compound & method & net spin moment [μ_B/atom] & observed \\
\hline
B2 CoFe & DFT (PBE) & 2.27 & saturation moment per atom = 2.42 μB (magnetization) \\